Computed values

At the GFN1-xTB (tight binding) level, Co4GeSi3 (R3) (at a pressure of 4 GPa) shows a frequency of the lowest Γ-point optical mode (negative values denote imaginary frequencies) of 148.7 1/cm. At the DFT-PBEsol level, Ga3PAs2 (P3m1) shows an elastic stiffness c13 of 34.82 GPa, an elastic stiffness c33 of 154.2 GPa, an elastic stiffness c44 of 41.00 GPa, a VRH Poisson's ratio of 0.241, a Vickers hardness (empirical model) of 7.001 GPa and a longitudinal wave velocity of the polycrystalline aggregate of 5.237 km/s. At the SevenNet-l3i5 (machine-learned potential) level, HfV2C3 (C2/m) shows an atomic volume of 10.1 A^3/atom. At the AM05 level, Re5As4 (I4/m) shows an electronic density of states near the Fermi level (within about 0.2 eV) of 0.673 states/eV per atom. According to DFT-PBEsol, Cd5BeSe6 (P-3m1) has an atomic volume of 20.9 A^3/atom. According to PBE+D3, In3P2As (P3m1) (remark: doubtful: the gap is so narrow that the bands may be crossed or inverted) has a theoretical minimum direct band gap of 0.048 eV. At the DFT-PBE level, AgInSn (Cm) (remark: doubtful) shows an average Fermi velocity of 10.05 10⁵ m/s. According to PW91, HfPtSi2 (Pmn21) (-3.6% biaxial strain in the (001) plane) has an electronic density of states near the Fermi level (within about 0.2 eV) of 0.333 states/eV per atom. At the DFT-r2SCAN level, Cr2WMoN4 (Pmm2) ((001)-plane biaxial strain: +1.5%) shows a theoretical energy gap of 0.00 eV. According to DFT-PBE, Ti4Co7Ge6 (Im-3m) has an atomic volume of 13.2 A^3/atom. According to PET-OMat-S (machine-learned potential), Hf2ZrMoN4 (P2/m) has an E_f of -1.44 eV atom⁻¹. According to DFT-PBEsol, Cu4PtNi2Al (R-3m) has an atomic volume of 11.9 A^3/atom. At the DFT-PBEsol level, α-NiS ((11-20)-plane biaxial strain: -1.2%) shows a lattice strain perpendicular to the (11-20) planes of 1.609 %. According to r2SCAN+rVV10, PbSiN2 (P3m1) ((0001)-plane biaxial strain: -1%) (remark: doubtful) has an electron band mass of 0.58 m_e. According to PET-OMAD-S (machine-learned potential), KCd4P3 (R-3m) ((0001)-plane biaxial strain: -1.5%) has an atomic volume of 23.3 A^3/atom. As measured, unstrained KCd4P3 (R-3m) has a volume of 24.20 Å³/atom (200 K, diffraction). At the DFT-PBE level, LaPbAlSnO6 (F-43m) shows an atomic volume of 12.5 A^3/atom.